Boltzmann equation in r2SCAN+rVV10 gives chalcopyrite silver indium sulfide a share of the lattice thermal conductivity that is tunnelling between modes at 300 K by the Boltzmann equation in r2SCAN of 17.00 %, a ratio of the best direction's lattice thermal conductivity to the worst's at 300 K by the Boltzmann equation in r2SCAN of 1.04, a lattice thermal conductivity in its worst direction at 300 K by the Boltzmann equation in r2SCAN of 0.69 W/(m K), a mean width of the phonons, as a share of their frequency, at 300 K by the Boltzmann equation in r2SCAN of 3.60 % and a mean lattice thermal conductivity at 300 K by the Boltzmann equation in r2SCAN of 0.70 W/(m K). r2SCAN gives AlCoFe2 (P4/nmm) a formation energy of -0.3 eV per atom. r2SCAN predicts that GdCo2B2 (I4/mmm) (remark: the magnetic order is undecided) has a largest atomic moment of 7.06 μB, a magnetisation of 1.37 T, a size of the spin polarisation at Fermi level of 7 % and a lead of parallel spins over the best other order of 4 meV per magnetic atom. As measured, it has a saturation moment per atom of 1.28 μB. r2SCAN+rVV10 gives the Bi4Hg3Sb2(001) surface (P-1) a surface energy of 0.4 J/m². DD-r2SCANH with spin-orbit coupling predicts that SnTi2O6 (P42/mnm) has a computed band gap of 3.6 eV. r2SCAN predicts that Ni4ScP3 (Pnma) (remark: the magnetic order is undecided) has a largest atomic moment of 0.18 μB, a magnetisation of 0.05 T, a size of the spin polarisation at Fermi level of 20 % and a lead of parallel spins over the best other order of 3 meV per magnetic atom. r2SCAN gives Rh3SrSi2 (Imma) a bulk modulus of 157 GPa. r2SCAN+U gives the spinel nickel germanate(311) surface a surface energy of 1.8 J/m². r2SCAN+rVV10, from the optical spectrum gives FeGa2Al6 (P-62m) a plasma energy of the free electrons of 5.02 eV. r2SCAN predicts that the CuMg4La(11-20) surface (P-62m) has a surface energy of 0.9 J/m². r2SCAN+U gives NiMg3O4 (Pm-3m) (remark: without scattering by spins) a lattice thermal conductivity along a at 300 K by the Boltzmann equation in r2SCAN+U of 38.07 W/(m K), a lattice thermal conductivity along b at 300 K by the Boltzmann equation in r2SCAN+U of 38.07 W/(m K), a lattice thermal conductivity along c at 300 K by the Boltzmann equation in r2SCAN+U of 38.07 W/(m K), a lattice thermal conductivity in its best direction at 300 K by the Boltzmann equation in r2SCAN+U of 38.07 W/(m K) and a mean lattice thermal conductivity with one isotope of each element at 300 K by the Boltzmann equation in r2SCAN+U of 40.17 W/(m K). r2SCAN predicts that Pd3Ti2 (Cmcm) has a volume of 15 Å³ per atom. Experimentally, it has a volume of 15.33 Å³/atom (diffraction). r2SCAN predicts that the Sc2CeS4(001) surface (Cmcm) has a surface energy of 0.8 J/m². PBEsol gives PtSbS (P213) (compare: mixture) a volume in PBEsol of 19.65 Å³ per atom and a formation energy in PBEsol of -0.447 eV per atom. r2SCAN predicts that SnRa2 (Pnma) has a lattice thermal conductivity along a at 300 K by the Boltzmann equation in r2SCAN of 0.56 W/(m K), a lattice thermal conductivity along b at 300 K by the Boltzmann equation in r2SCAN of 0.63 W/(m K), a lattice thermal conductivity along c at 300 K by the Boltzmann equation in r2SCAN of 0.65 W/(m K), a free path beyond which half of the heat is carried at 300 K by the Boltzmann equation in r2SCAN of 15.4 nm, a mean lattice thermal conductivity with one isotope of each element at 300 K by the Boltzmann equation in r2SCAN of 0.61 W/(m K) and a share of the heat-carrying phonons' scattering that is by four-phonon collisions at 300 K by the Boltzmann equation in r2SCAN of 10.0 %. r2SCAN gives the ZrTb2Se5(110) surface (Pnma) a surface energy of 0.7 J/m². Boltzmann equation in PBEsol predicts that ZnBaCl4 (Pbcn) (temperature: 300) has a mean lattice thermal conductivity at 300 K by the Boltzmann equation in PBEsol of 0.69 W/(m K), a lattice thermal conductivity in its worst direction at 300 K by the Boltzmann equation in PBEsol of 0.56 W/(m K), a ratio of the best direction's lattice thermal conductivity to the worst's at 300 K by the Boltzmann equation in PBEsol of 1.53, a mean width of the phonons, as a share of their frequency, at 300 K by the Boltzmann equation in PBEsol of 5.70 % and a share of the lattice thermal conductivity that is tunnelling between modes at 300 K by the Boltzmann equation in PBEsol of 28.00 %. r2SCAN+rVV10 gives CdMoO6P (P21/c) a volume of 13 Å³ per atom. isotropic Eliashberg theory in PBEsol predicts that Ti2CN (R-3m) has a superconducting temperature by isotropic Eliashberg theory of 1.5 K. DD-r2SCANH with spin-orbit coupling predicts that ZrLi11As5 (Cm) has an excess of the least direct gap over the band gap by DD-r2SCANH of 0.32 eV. r2SCAN gives Ti7Ga2O6 (C2/m) a shear modulus of 103 GPa and a Young's modulus of 259 GPa. Boltzmann equation in r2SCAN+rVV10 gives In2AlAs3 (I-4m2) a ratio of the best direction's lattice thermal conductivity to the worst's at 300 K by the Boltzmann equation in r2SCAN of 1.58, a lattice thermal conductivity in its worst direction at 300 K by the Boltzmann equation in r2SCAN of 12.76 W/(m K), a mean width of the phonons, as a share of their frequency, in r2SCAN with dispersion forces at 300 K of 0.7 % and a mean lattice thermal conductivity at 300 K by the Boltzmann equation in r2SCAN of 17.73 W/(m K). HSE06+D3 predicts that Ge3Te4 (R-3m) (temperature: 300) has a share of the heat-carrying phonons' scattering that is by four-phonon collisions at 300 K by the Boltzmann equation in HSE06 of 7.7 % and a free path beyond which half of the heat is carried at 300 K by the Boltzmann equation in HSE06 of 13.9 nm. r2SCAN predicts that AuPd4Mg3 (Pmmm) has a volume of 16 Å³ per atom.